- BaAg$_2$GeSe$_3$S (No. 8), -0.75% biaxial strain in the (010) plane: PBEsol D(E) averaged from about 0.2 eV below to about 0.2 eV above E$_F$ 0.011 states/eV per atom, elastic strain energy 0.700 meV/atom, avg. in-plane stress (+ = tension) -0.552 GPa
- SnV2S5Te (P3m1), +1% biaxial strain in the (0001) plane: HSE06+D3(BJ) D(E) averaged from about 0.2 eV below to about 0.2 eV above E$_F$ 0.062 states/eV per atom, spin polarization near the Fermi level 78.34 %, largest local spin magnetic moment μ$_{spin}$ 1.392 μB
- H$_3$CdSI$_3$ (No. 1): HLE16 calculated min. direct gap 3.012 eV
- C$_6$H$_8$N$_2$ (No. 14): GW (G0W0@r2SCAN) calculated min. direct gap 5.588 eV
- Ag8Zr (I4/mmm): PBEsol B$_0$ 118 GPa
- Fe2AlB2 (Cmmm), +3.6% uniaxial strain along [100]: PBEsol calculated band gap 0.00 eV [expt.: unstrained Fe2AlB2 (Cmmm): band gap = 0 eV (metallic, no gap)]
- CdIn$_2$SiO$_6$ (No. 146): r2SCAN0 calculated band gap 4.06 eV
- TaIrCo4 (F-43m), +1.5% biaxial strain in the (001) plane, other dimensions held: PBEsol+DMFT maximum long-time d-shell magnetic moment in the paramagnetic phase 0.580 μB, largest unscreened (instantaneous) d-shell local moment 1.540 μB, mass enhancement m*/m 1.780
- AsAuF6 (Fm-3m): r²SCAN (remark: doubtful) hole effective mass m$_h$* harmonically averaged over directions 2.569 m₀
- ordered CsSn$_{0.5}$Ge$_{0.5}$I$_3$ (No. 160), -1% uniaxial strain along [11-20]: PBEsol cell length a 8.454 Å, cell parameter along the c axis 41.75 Å, density ρ 4.727 g/cm^3, average nearest-neighbor distance 3.194 Å, min. Sn–1NN distance 3.030 Å, longest Sn–X distance (X = first-shell neighbor) 3.083 Å
- CdSc$_2$Zr (No. 123), +0.75% biaxial strain in the (001) plane: PBEsol D(E) averaged from about 0.2 eV below to about 0.2 eV above E$_F$ 1.040 states/eV per atom, mean Fermi speed 2.338 10⁵ m/s, elastic strain energy 0.380 meV/atom, avg. in-plane stress (+ = tension) 0.574 GPa
- Mg$_3$ZnHg$_2$S$_4$Se$_2$ (No. 1): PBEsol average volume per atom 23.9 Å^3/atom
- GaVO$_4$ (No. 30): PBEsol average volume per atom 9.8 Å^3/atom
- KRb3Li4Te4 (I4mm), -1% biaxial strain in the (001) plane: N12 electron effective mass 0.23 m₀
- Sr$_4$Ni$_3$As (No. 25): r²SCAN average volume per atom 26.4 Å^3/atom
- ordered CsSrP$_{0.5}$As$_{0.5}$ (No. 99), -1.5% biaxial strain in the (001) plane: HSE06 strain component in the direction normal to (001) 1.216 %
- Nb$_3$Cr (No. 194): r2SCAN-L average volume per atom 17.0 Å^3/atom
- TiMnPdCd (No. 47), +1.5% biaxial strain in the (010) plane, other dimensions held: PBEsol (remark: doubtful) average nearest-neighbor distance 2.702 Å, min. Ti–1NN distance 2.702 Å, longest Ti–X distance (X = first-shell neighbor) 2.944 Å
- WRu4 (I4/m), on the lattice of WAl4: PBEsol calculated band gap 0.00 eV
- TlInSn$_2$Bi$_2$ (No. 8): r²SCAN (remark: doubtful: it includes the strain energy of another functional's geometry) E$_{form}$ 0.16 eV per atom
- NaLiV2Se3S (C2/m), -1.5% biaxial strain in the (001) plane: MACE-MPA-0 (machine-learned potential) elastic strain energy 2.665 meV/atom, avg. in-plane stress (+ = tension) -1.573 GPa
- Ru6Al5P (Immm): HSE06 calculated band gap 0.00 eV
- LaRu12B6 (R-3m): SevenNet-0 (machine-learned potential) E$_{form}$ -0.26 eV per atom
- AmI$_2$ (No. 14): WC magnetization M 2.33 μ_B/atom